Experiment gives Mg0.5Zn0.5O (alloy, P63mc) a band gap of 4.5 eV (film). When ordered Mg0.5Zn0.5O (R3m) (under 6 GPa pressure) is calculated with ωB97X, the calculated band gap E_g is 8.55 eV.
We ran mTASK on AgAlO2 (I-42d) and found that its calculated direct band gap is 2.145 eV.